DFT results

| Crystal | Symmetry | Case | Method | Remark | Result | experiment |
|---|---|---|---|---|---|---|
| trigonal YGaN2 | P3m1 | +2.4% biaxial strain in (0001), no Poisson relaxation | DFT-HSE06 | - | theoretical band gap 1.8 eV | - |
| trigonal Y2InN3 | P-3m1 | - | PW91 | - | mean electron mass 0.42 m_e | - |
| tetragonal AgCuSn | I4mm | external pressure of 16 GPa | WC | - | density of states within about 0.2 eV of the Fermi level 0.246 states/eV per atom; mean Fermi velocity 10.88 10⁵ m/s | - |
| orthorhombic Mn2FePtNi4 | Pmm2 | +3% equibiaxial strain in (010) | DFT-PBE | - | density of states within about 0.2 eV of the Fermi level 1.080 states/eV per atom; spin polarisation near the Fermi level 10.65 %; largest spin moment on one atom 3.563 μB | - |
| rhombohedral MgY4ScOs2 | R-3m | external pressure of 4.5 GPa | DFT-PBEsol | - | density of states within about 0.2 eV of the Fermi level 0.807 states/eV per atom | - |
| SrAl2TiO6 | Imm2 | - | DFT-PBE | - | hole mass (harmonic mean over directions) 1.269 m_e | - |
| orthorhombic Li2NiO2 | - | - | DFT-PBEsol | without LO-TO splitting | top optical phonon 617 cm-1 | - |
| hexagonal BaScBO3F2 | P-62c | - | DFT-PBEsol | - | lowest optical phonon at the zone centre (negative if imaginary) 73.80 cm⁻¹ | - |
| orthorhombic FeCoB2 | Pmn2_1 | +1.5% equibiaxial strain in (001) | PET-OMat-S (machine-learned potential) | - | volume 8 Å³/atom | - |
| Gd2SeP | R-3m | +1% biaxial strain in the (0001) plane | DFT-PBE | doubtful | density of states within about 0.2 eV of the Fermi level 0.552 states/eV per atom | - |
| orthorhombic Sc5InN6 | Cmmm | -3% equibiaxial strain in (001) | DFT-PBEsol | - | energy relative to the unstrained cell 31.86 meV/atom; mean in-plane stress, positive in tension -15.88 GPa | - |
| AgBiCl4 | - | sheet, uniaxial strain ε_xx = +1%, x ∥ shortest lattice vector | DFT-PBEsol | - | ionization energy 6.2 eV | - |
| cubic TiPt | Pm-3m | in the unit cell of HfPt | DFT-PBEsol | - | density of states within about 0.2 eV of the Fermi level 1.568 states/eV per atom; mean Fermi velocity 3.534 10⁵ m/s | - |
| CdBr2 (cadmium(II) bromide) | - | sheet, in the unit cell of HgBr2 | PBE+D3(BJ) | doubtful | hole mass (harmonic mean over directions) 1.718 m_e | - |
| hexagonal Ta2Sn | P6_3/mmc | in the unit cell of Ta2Ga | AM05 | - | density of states within about 0.2 eV of the Fermi level 0.751 states/eV per atom | - |
| GeSSe | - | sheet, in the unit cell of SnSSe | DFT-r2SCAN | doubtful | electron affinity 5.9 eV | - |
| hexagonal MoSSe | P-6m2 | - | SCAN | doubtful: it includes the strain energy of another functional's geometry | energy relative to the P3m1 order 2.027 meV/atom | - |
| cubic In (indium) | I-43d | -1% equibiaxial strain in (001) | PET-OMAD-S (machine-learned potential) | - | volume 26 Å³/atom | unstrained In (I4/mmm): volume = 25.49 Å³/atom (diffraction) |
| rhombohedral Mg2SnGeO6 | R3 | - | PBE0@PBE | - | theoretical smallest direct gap 4.774 eV | - |
| Ca2Ni6P5 | I4/mmm | +3% uniaxial strain along [001], other dimensions held | DFT-r2SCAN | - | density of states within about 0.4 eV of the Fermi level 0.558 states/eV per atom | - |
| monoclinic NaAgSc2S4 | C2/m | external pressure of 1 GPa | DFT-PBEsol | doubtful | mean electron mass 0.64 m_e | - |
| rhombohedral BaLaSn2O6 | R32 | - | DFT-PBE | - | density of states within about 0.2 eV of the Fermi level 0.107 states/eV per atom | - |
| monoclinic Sn4SeSTe2 | P2/m | - | MACE-MPA-0 (machine-learned potential) | without LO-TO splitting | top optical phonon 142 cm-1 | - |
| Ba2YNbO6 | Fm-3m | +2% biaxial strain in the (111) plane, other dimensions held | DFT-PBEsol | without LO-TO splitting | top optical phonon 762 cm-1 | unstrained Ba2YNbO6 (Fm-3m): highest zone-centre phonon = 806 cm⁻¹ (powder, Raman) |
| rhombohedral ScInSe2Te | R3m | - | r2SCAN+rVV10 | - | hole mass (harmonic mean over directions) 0.360 m_e | - |
| monoclinic Ni2GeSi | P2_1/m | uniaxial strain ∥ [010]: +1% | DFT-PBE | - | volume 13 Å³/atom | - |
| RhCoAl2 | C2/m | - | PET-OMat-S (machine-learned potential) | not the ground state | shear modulus (Hill average) 62.88 GPa; Young's modulus (Hill average) 165.8 GPa; Poisson's ratio (Hill average) 0.318; longitudinal speed of sound in a polycrystal 5.927 km/s; transverse speed of sound in a polycrystal 3.062 km/s; elastic Debye temperature 430.1 K | - |
| wurtzite boron phosphide | - | -1% equibiaxial strain in (0001) | PET-OMat-S+D3(BJ) (machine-learned potential) | - | volume 11 Å³/atom | unstrained BP (F-43m): volume = 11.68 Å³/atom (diffraction) |
| tetragonal RuCo2PtSi8 | P4/mmm | - | SCAN | doubtful: it includes the strain energy of another functional's geometry | energy of formation -0.4 eV/atom | - |
| rock-salt vanadium monocarbide | Fm-3m | - | DFT-PBE | - | volume 9 Å³/atom | volume = 9.14 Å³/atom (diffraction) |
| Fe | Fm-3m | - | DFT-PBEsol | - | elastic constant C44 261.6 GPa; transverse speed of sound in a polycrystal 4.487 km/s; elastic Debye temperature 689.7 K | Fe (Im-3m): transverse speed of sound = 3.325 km/s (298 K), Debye temperature = 457 K (calorimetric, from low-temperature heat capacity) |
| rhombohedral Hf3V2N5 | R-3m | - | SevenNet-0 (machine-learned potential) | - | volume 10 Å³/atom | - |